Computed values

BiO2 (bismuth dioxide) (space group Pnna) by WC => calculated widest DOS gap near the Fermi level E_F 1.053 eV, calculated energy separation between the highest filled and lowest empty states 1.053 eV; vs measured: BiO2 (monoclinic, C2/c): optical gap = 2.0 eV (powder, UV-Vis diffuse reflectance)
RuAl2 (space group I4/mmm), Pb_Ru defect, 6.25% Pb doping by HSE06 => calculated widest DOS gap near the Fermi level E_F 0.359 eV, calculated energy separation between the highest filled and lowest empty states 0.000 eV; vs measured: undoped RuAl2 (Fddd): band gap = 0.3 eV (polycrystal, 95% dense, Arrhenius fit of resistivity above 500 K)
Mg7ZnO8 (space group P4/mmm), neutral O vacancy (site 1 of 4), 32-atom cell by HSE06 => calculated widest DOS gap near the Fermi level E_F 3.156 eV, calculated energy separation between the highest filled and lowest empty states 3.156 eV
LiNbO3-type lithium tantalate, Al_Li defect, site fraction 1/8 by HSE06 (remark: doubtful: the moment doesn't fit the electron count, so bands are partly filled on this k-mesh) => calculated widest DOS gap near the Fermi level E_F 4.956 eV, calculated energy separation between the highest filled and lowest empty states 0.000 eV, total magnetization of the cell 0.750 μB, maximum atom-resolved spin moment 0.193 μB; vs measured: undoped LiTaO3 (R3c): band gap = 4.7 eV
TiSi7C8 (space group Cm), neutral C vacancy (site 4 of 8), 32-atom cell by DD-RSH-CAM => calculated widest DOS gap near the Fermi level E_F 1.249 eV, calculated energy separation between the highest filled and lowest empty states 0.140 eV
Fr4IrO4 (space group C2/m) by PBE0 (remark: not the ground state; doubtful) => calculated widest DOS gap near the Fermi level E_F 2.807 eV, calculated energy separation between the highest filled and lowest empty states 2.807 eV
Mg2Sn2P3As (space group C2), Ag substituting for Mg, 1 in 12 by r2SCAN => calculated widest DOS gap near the Fermi level E_F 1.288 eV, calculated energy separation between the highest filled and lowest empty states 0.000 eV
CsCl2 (space group I4/mmm), neutral V_Cl defect (6-fold site), simulation box of 30 atoms by r2SCAN (remark: doubtful) => calculated widest DOS gap near the Fermi level E_F 1.202 eV, calculated energy separation between the highest filled and lowest empty states 1.202 eV
tetragonal strontium molybdate, Ta_Mo defect, site fraction 1/4 by HSE06 (remark: doubtful: the cell may not be fully relaxed) => calculated widest DOS gap near the Fermi level E_F 4.209 eV, calculated energy separation between the highest filled and lowest empty states 0.385 eV, maximum atom-resolved spin moment 0.343 μB
FeSi-type ruthenium monosilicide (space group P2_13), Ni_Si defect, site fraction 1/16 by HSE06 (remark: doubtful: the moment doesn't fit the electron count, so bands are partly filled on this k-mesh) => calculated widest DOS gap near the Fermi level E_F 0.296 eV, calculated energy separation between the highest filled and lowest empty states 0.000 eV, total magnetization of the cell 1 μB, maximum atom-resolved spin moment 1.234 μB; vs measured: undoped RuSi (P213): band gap = 0.31 eV (activated resistivity)
Cd3In2O6 (space group R3m), Mg_In defect (5-fold site), site fraction 1/6 by PBEsol => calculated widest DOS gap near the Fermi level E_F 0.263 eV, calculated energy separation between the highest filled and lowest empty states 0.000 eV
InGa3P3As (space group Amm2) by DD-r2SCANH => calculated widest DOS gap near the Fermi level E_F 1.825 eV, calculated energy separation between the highest filled and lowest empty states 1.825 eV